DFT results

formula & symmetry & system & theory & mean atomic volume [Å3/atom] & measured \\
\hline
MgSO4 & Cmcm & at 2.5 GPa & r2SCAN & 10.6 & MgSO4 (Cmcm) at ambient pressure: volume = 11.03 Å³/atom (300 K, diffraction) \\
cubic Au$_4$SbSr & F$\bar{4}$3m, no. 216 & - & optB88-vdW & 22.3 & - \\